First-principles data

Compound & Space group & System & Theory & Remark & Result & expt. \\
\hline
Ti2NiPtGe2 & P-4m2 & - & PET-OMAD-S (machine-learned potential) & - & modulus of rigidity (Hill average) 73.77 GPa; modulus of elasticity (Hill average) 190.5 GPa; highest Γ-point phonon frequency of the simulation cell 310.3 cm^-1; mixing energy relative to TiPtGe and TiNiGe in the F-43m structure 18.20 meV per atom; Hill-averaged Poisson ratio 0.291; isotropic aggregate VP 5.408 km/s & - \\
Ag1 F3 Li2 & Immm, no. 71 & - & PBEsol & - & volume 10.8 Å³/atom & - \\
Cl2 La2 O3 Pb2 S1 & Pm, no. 6 & - & r2SCAN+rVV10 & doubtful: the cell and its end members may not have kept one structure & mixing energy relative to LaPbO2Cl and LaPbS2Cl in the P21/m structure 79.93 meV per atom & - \\
laitakarite (Bi4Se3) & - & -4.5% [1-100] uniaxial strain & vdW-DF-cx & - & min. optical phonon freq. at Γ (imag. as negative) 27.78 cm^-1 & - \\
CdI2-type germanium diiodide & - & - & HSE06 & - & calculated bandgap energy 2.59 eV & band gap = 2.59 eV (optical measurement) \\
S3 Se1 Zn4 & I4/mmm, no. 139 & - & mBEEF & - & volume 17.1 Å³/atom & - \\
Zn2GaAl3O8 & R-3m & -1.2% biaxial strain in the (0001) plane & HSE06 & - & calculated lowest direct band-gap energy E_dir 5.628 eV & - \\
Br6 K1 V1 & C2/m, no. 12 & - & PET-OMat-S (machine-learned potential) & - & bulk modulus B 5 GPa & - \\
Ir1 Si2 & Fm-3m, no. 225 & - & r2SCAN & - & average DOS within approximately ±0.2 eV of the Fermi level 0.314 states/eV per atom; average band velocity magnitude at EF 8.678 10⁵ m/s; free-carrier plasma energy averaged over all directions 6.650 eV; orientation-averaged ρλ product 10.61 10⁻¹⁶ Ω m² & - \\
As2 Be3 P1 Rb1 Zn1 & Pmm2, no. 25 & - & mBEEF & - & harmonic mean of the directional hole effective masses 0.317 mₑ & - \\
H1 Na1 Si1 & P21/m, no. 11 & - & r2SCAN & - & mean first-shell distance at the Si site 1.546 angstrom & - \\
Co1 Ni3 Sn1 Y1 & P2/m, no. 10 & - & PBEsol & - & heat of formation -0.35 eV/atom & - \\
Hg1 Pb1 Se3 Sn1 & P3m1, no. 156 & - & r2SCAN & - & calculated bandgap energy 0.00 eV & - \\
Pb3Ge2Si & Imm2 & on the lattice of Sn3Ge2Si & PBEsol & - & average DOS within approximately ±0.2 eV of the Fermi level 0.106 states/eV per atom & - \\
molybdenum monoarsenide (MoAs) & P63/mmc, no. 194 & - & HSE06 & - & min. optical phonon freq. at Γ (imag. as negative) 105.1 cm^-1 & - \\
Ba1 O6 Sr1 W1 Zn1 & F-43m, no. 216 & - & SevenNet-0 (machine-learned potential) & - & min. optical phonon freq. at Γ (imag. as negative) -91.62 cm^-1 & - \\
YLaRu2Sn2 & P4mm & - & r2SCAN & - & volumetric mass density 7.654 g/cm³; mean nearest-neighbour distance 2.813 angstrom; a-axis lattice constant 4.563 angstrom; unit-cell edge length c 6.954 angstrom; average nearest-neighbor distance at the 10-coordinate Y site 3.180 angstrom & - \\
Ag1 Cu1 Ga2 S2 Te2 & C2, no. 5 & constrained to the AgCuIn2S2Te2 lattice & HISS & - & calculated bandgap energy 1.46 eV & - \\
Pb2STe & R-3m & - & PBEsol & - & volume 29.3 Å³/atom & - \\
cadmium stannate (Cd2SnO4) & Pbam, no. 55 & shear strain of +3.6% between the [001] and [010] directions & CHGNet 0.3.0+D3(BJ) (machine-learned potential) & - & min. optical phonon freq. at Γ (imag. as negative) 58.17 cm^-1 & - \\
Cu4 S1 Se1 Te2 & P3m1, no. 156 & - & MACE-MPA-0 (machine-learned potential) & - & volume 22.4 Å³/atom & - \\
Se4 Tl3 V1 & I-43m, no. 217 & - & HSE06 & - & calculated bandgap energy 2.41 eV & - \\
S2 Se1 Y2 & Immm, no. 71 & - & PBEsol & - & electron effective mass 0.42 mₑ & - \\
Be1 Cu1 P1 & F-43m, no. 216 & - & PBEsol & - & bulk modulus B 128 GPa & - \\
Ge1 Mo5 Si4 & P4/mmm, no. 123 & - & LDA & doubtful & average DOS within approximately ±0.2 eV of the Fermi level 1.081 states/eV per atom & - \\
FeRh4Ge3 & P4/mmm & on the lattice of FeCo4Ge3 & PBEsol & without LO-TO splitting & maximum zone-center phonon frequency (no LO-TO splitting) 303 cm^-1 & - \\
zinc-blende gallium nitride & - & +3% [111] uniaxial strain & WC & - & E_strained − E_unstrained 11.17 meV per atom; uniaxial stress (+ tensile, − compressive) 10.28 GPa & - \\
Ag5 Ni1 & Cmmm, no. 65 & - & PET-OMat-S (machine-learned potential) & - & min. optical phonon freq. at Γ (imag. as negative) 91.50 cm^-1 & - \\
Nb1 Pd1 Pt1 & Imm2, no. 44 & constrained to the NbCoPd lattice & HSE06 & doubtful & average DOS within approximately ±0.2 eV of the Fermi level 0.387 states/eV per atom; average band velocity magnitude at EF 5.813 10⁵ m/s & - \\
Ga2PN & P4/mmm & +2.4% biaxial strain in the (001) plane & r2SCAN & doubtful & min. optical phonon freq. at Γ (imag. as negative) -279.1 cm^-1 & - \\
Be1 Li1 Sb1 & P63mc, no. 186 & - & PBEsol+D3 & - & calculated bandgap energy 0.83 eV & - \\
Cd1 Hg1 S1 Te1 & R3m, no. 160 & -2.4% equibiaxial strain in (10-10) & r2SCAN & - & volume 29.6 Å³/atom & - \\